Calculated properties

formula; space group; system; functional; remark; result; experiment
Pb3Hg3S2Te4; P3m1; -; DFT-PBEsol; -; formation energy from the elements -0.14 eV atom⁻¹; -
Fe4PdAl2; R-3m; at 2 GPa; MS-B86bl; -; net magnetization 1.24 μB/atom; -
C4H8N2S2; C2/c; at 4 GPa; r²SCAN+rVV10; -; V/N 7.9 Å^3/atom; C4H8N2S2 (C2/c) at ambient pressure: volume = 9.57 Å³/atom (273 K, diffraction)
BaVAsO6; P-31c; -; DFT-HSE06; -; energy relative to the P312 ordering -0.097 meV atom⁻¹; -
ordered Ta2.5Nb2.5Mn; Pmmm; -; DFT (LDA); -; D(E) averaged from about 0.4 eV below to about 0.4 eV above EF 1.047 states/eV per atom; -
Ta4CoW5; P4/mmm; -; DFT-HSE06; -; "D(E) averaged from about 0.2 eV below to about 0.2 eV above EF 0.445 states/eV per atom; electron spin polarization in an energy window around EF 4.68 %; largest on-site spin moment 2.054 Bohr magnetons"; -
Mg3P2O8; Cmce; -; CAM-B3LYP; -; calculated direct gap Eg,dir 10.91 eV; -
KAuCl4; C2/c; -; MACE-MPA-0 (machine-learned potential); -; lowest zone-center optical phonon frequency (negative if imaginary) 23.86 1/cm; -
Cr3Au5; Cmmm; -; DFT-r2SCAN; not the ground state; formation energy from the elements -0.02 eV atom⁻¹; -
Tl2FeSe2; Ibam; -; DFT-HSE06; not the ground state; calculated band gap 0.71 eV; -
Zr2N2Te; Immm; +3% biaxial strain in the (001) plane, other dimensions held; SOGGA11; -; "onset of the high-absorption region (α ≥ 10/μm) 2.204 eV; R(589 nm) 35.88 %; n(589 nm) 3.954; optical constant k at λ = 589 nm 0.350; n(193 nm) 2.043; optical constant k at λ = 193 nm 1.662"; -
Nb4Ir3Pt; P2/m; at 5 GPa; DFT-r2SCAN; -; "distance from Pt to its farthest first-shell neighbor 2.835 Å; (V − V0)/V0 -1.781 %"; -